First-principles data

tetragonal EuCr4Tl8 in I4/mmm, No. 139
functional: PBE+U
V/N: 24.9 Å³/atom

hexagonal Ti5Ge3 in P63/mcm, No. 193, (11-20) in-plane biaxial strain of -1%
functional: DFT (PBEsol)
ε⊥ (normal to the (11-20) plane): 0.662 %

Mg4SSeTe2 in Cm
functional: PET-OMat-S (machine-learned potential)
E_form: -1.06 eV per atom

Sc2InGaO6 in R3, +4.5% shear strain between [0001] and [11-20]
functional: DFT-LDA
remark: doubtful
directionally averaged hole effective mass (harmonic mean): 1.814 m_0

tetragonal AlBN2 in P-4m2, No. 115
functional: DFT (PBE)
remark: doubtful
directionally averaged hole effective mass (harmonic mean): 0.719 m_0

Sc4CuAgAl2 in P4/mmm, +1% biaxial strain in the (001) plane
functional: DFT-LDA
unit-cell edge length a: 4.711 angstrom
c-axis length: 6.570 angstrom
theoretical density: 4.614 g/cm³
mean nearest-neighbour (NN) spacing: 2.856 angstrom
shortest Ag–neighbor distance in the first coordination shell: 2.904 angstrom
longest Ag bond length in the first coordination shell: 2.904 angstrom

WZ InAs
functional: PET-OMat-S (machine-learned potential)
remark: without LO-TO splitting
maximum zone-center phonon frequency (no LO-TO splitting): 199 cm⁻¹
lab value: InAs (P63mc): highest zone-centre phonon = 217.2 cm⁻¹ (nanostructure, 78 K, Raman scattering)

trigonal Hf2NbMoN4 in P3m1, No. 156, +1.6% biaxial (0001) strain at constant perpendicular cell length
functional: DFT-LDA
DOS within ~0.2 eV of EF: 0.517 states/eV per atom

In2Ge2O7 in Fd-3m, +2% biaxial strain in the (001) plane
functional: DFT (r2SCAN)
average electron effective mass: 0.20 m_0

rhombohedral Ga5AlAs6 in R3, No. 146
functional: DFT (r2SCAN)
average electron effective mass: 0.08 m_0

hexagonal WC in P-6m2, No. 187
functional: PET-MAD-S 1.6 (machine-learned potential)
V/N: 10.5 Å³/atom
lab value: volume = 10.38 Å³/atom (300 K, diffraction)

TiWCo4 in F-43m, +0.75% biaxial strain in the (111) plane
functional: DFT (PBE)
computed bandgap energy: 0.00 eV

monoclinic In2Ga4P5As in Cm, No. 8, -1.2% [100] uniaxial strain
functional: PET-OMAD-S+D3(BJ) (machine-learned potential)
strain energy per atom: 1.007 meV per atom
σ (uniaxial, tension positive): -1.222 GPa

Mg3ZnS4 in R-3m, at 6 GPa
functional: DFT (PBE)
V/N: 16.7 Å³/atom

rhombohedral PbTiO3 in R3m, No. 160
functional: PBE0
computed bandgap energy: 4.03 eV

monoclinic SnPtSe4 in P2/c, No. 13
functional: MS2
computed bandgap energy: 0.18 eV